Q: What does vdW-DF2 give for delta-Al3Ni2?
A: The atomic volume is 14.8 Å³ per atom.

Q: What does PET-MAD-S 1.6 (machine-learned potential) give for Li (space group Im-3m) (at p = 2 GPa)?
A: The atomic volume is 18.8 Å³ per atom.
When Li (Im-3m) at ambient pressure is measured, the volume is 21.61 Å³/atom (293 K, diffraction).

Q: What does DFT-PBEsol give for ordered Cd0.5Zn0.5S0.5Se0.5 (space group P3m1)?
A: The atomic volume is 23.5 Å³ per atom.

Task: estimate the DFT (LDA) result for KH (space group Fm-3m).
Answer: atomic volume 20.1 Å³ per atom
As measured, KH (Fm-3m) has a volume of 23.15 Å³/atom (diffraction).

Task: estimate the DFT-PBEsol result for LiScAl6 (space group Fm-3m).
Answer: atomic volume 16.5 Å³ per atom

Q: What does vdW-DF2 give for NaTl-type LiGa?
A: The atomic volume is 17.2 Å³ per atom.
In experiments on it, the volume is 14.67 Å³/atom (diffraction).

Q: What does PET-OMAD-S (machine-learned potential) give for rutile-type RuO2 (at p = 6 GPa)?
A: The atomic volume is 10.1 Å³ per atom.
In experiments on RuO2 (P42/mnm) at ambient pressure, the volume is 10.46 Å³/atom (diffraction).

Q: What does PET-OMAD-S (machine-learned potential) give for WAl5 (space group P6322)?
A: The atomic volume is 15.1 Å³ per atom.

Task: estimate the DFT (LDA) result for Al3BN2P2 (space group P-4m2) (+2.4% [001] uniaxial strain).
Answer: atomic volume 12.7 Å³ per atom

Q: What does PET-OMat-S (machine-learned potential) give for ordered PbS0.5Se0.5 (space group P3m1)?
A: The atomic volume is 35.2 Å³ per atom.

Q: What does PET-OMAD-S (machine-learned potential) give for calcite CaCO3?
A: The atomic volume is 12.1 Å³ per atom.
Experiment gives it a volume of 12.23 Å³/atom (298 K, diffraction).

Q: What does CHGNet 0.3.0 (machine-learned potential) give for ZnTe (biaxially strained by -0.5% in the (111) plane)?
A: The atomic volume is 29.6 Å³ per atom.
As measured, unstrained ZnTe (F-43m) has a volume of 28.08 Å³/atom (diffraction).

Task: estimate the PET-OMAD-S (machine-learned potential) result for NbAsP (space group Cm).
Answer: atomic volume 16.7 Å³ per atom

Q: What does DFT-r2SCAN give for Au2CuIn (space group P3m1)?
A: The atomic volume is 17.5 Å³ per atom.

Task: estimate the DFT-PBEsol result for half-Heusler MgCuSb.
Answer: atomic volume 19.5 Å³ per atom
Experiment gives it a volume of 19.55 Å³/atom (diffraction).

Task: estimate the DFT-PBEsol result for CuAu-ordered Ga0.5Al0.5N (biaxially strained by +0.5% in the (001) plane).
Answer: atomic volume 11.0 Å³ per atom

Task: estimate the PET-OMAD-S (machine-learned potential) result for CuAg3O2 (space group R-3m).
Answer: atomic volume 16.1 Å³ per atom

Task: estimate the DFT-r2SCAN result for ZnO (space group F-43m) (-1.2% [110] uniaxial strain).
Answer: atomic volume 11.8 Å³ per atom
Experiment gives unstrained ZnO (P63mc) a volume of 11.90 Å³/atom (298 K, diffraction).

Q: What does rev-vdW-DF2 give for cubic CdSe (space group F-43m)?
A: The atomic volume is 29.6 Å³ per atom.
Measurements on CdSe (P63mc) find a volume of 28.05 Å³/atom (diffraction).

Q: What does rSCAN give for Be4Te3S (space group P-43m)?
A: The atomic volume is 20.4 Å³ per atom.

Task: estimate the GFN1-xTB (tight binding) result for In2AlP3 (space group I-4m2).
Answer: atomic volume 24.6 Å³ per atom

Task: estimate the DFT-PBEsol result for rock-salt SrS (space group Fm-3m) (+0.75% biaxial strain in the (001) plane).
Answer: atomic volume 26.9 Å³ per atom
In the lab, unstrained SrS (Fm-3m) shows a volume of 27.14 Å³/atom (diffraction).

Task: estimate the DFT (LDA) result for Ru2CuNi (space group P3m1).
Answer: atomic volume 12.1 Å³ per atom

Task: estimate the PET-OMAD-S (machine-learned potential) result for rhombohedral perovskite LaAlO3 (at p = 1.5 GPa).
Answer: atomic volume 10.9 Å³ per atom
In experiments on LaAlO3 (R-3c) at ambient pressure, the volume is 11.05 Å³/atom (diffraction).

Task: estimate the DFT-r2SCAN result for rock-salt ScP (space group Fm-3m).
Answer: atomic volume 18.8 Å³ per atom
Experiment gives it a volume of 18.74 Å³/atom (diffraction).

Q: What does MACE-MPA-0 (machine-learned potential) give for CsCl-type MgAu?
A: The atomic volume is 18.0 Å³ per atom.
Measurements on it find a volume of 17.31 Å³/atom (diffraction).

Task: estimate the PET-OMAD-S (machine-learned potential) result for tetragonal CaC2.
Answer: atomic volume 15.4 Å³ per atom
Experimentally, CaC2 (P-1) has a volume of 16.32 Å³/atom (diffraction).

Q: What does Vashishta (force field) give for InP (-1.2% [110] uniaxial strain)?
A: The atomic volume is 25.1 Å³ per atom.
Measurements on unstrained InP (F-43m) find a volume of 25.41 Å³/atom (diffraction).

Task: estimate the DFT-r2SCAN result for TiTaW2 (space group P4mm).
Answer: atomic volume 16.5 Å³ per atom

Q: What does PET-MAD-S 1.6 (machine-learned potential) give for fcc Ir (space group Fm-3m) (+3% biaxial strain in the (001) plane)?
A: The atomic volume is 14.8 Å³ per atom.
Measurements on unstrained Ir (Fm-3m) find a volume of 14.15 Å³/atom (diffraction).

Q: What does EAM (force field) give for ordered W0.875Mo0.125 (space group P-4m2)?
A: The atomic volume is 16.6 Å³ per atom.

Task: estimate the DFT-PBEsol result for Heusler ScNi2Sn (space group Fm-3m).
Answer: atomic volume 14.7 Å³ per atom
Experimentally, it has a volume of 15.10 Å³/atom (diffraction).